First-principles data

crystal  symmetry  system  lab value  functional  result
InAlSb2  P-4m2  +1% biaxial strain in the (110) plane  -  GGA-PBEsol  average electron effective mass 0.03 mₑ
rock-salt ZnS  Fm-3m  -  ZnS (16-layer polytype, P63mc): volume 19.78 Å³/atom (diffraction)  DFT-LDA  average volume per atom 15 Å3/atom